| Compound | Symmetry | Theory | V/N [Å^3/atom] | lab value |
|---|---|---|---|---|
| NbKO₃ | #221 | r2SCANh | 12.6 | NbKO3 (P4mm): volume 12.98 Å³/atom (diffraction) |
| Li2CuZn2 | R-3m | r²SCAN | 13.2 | - |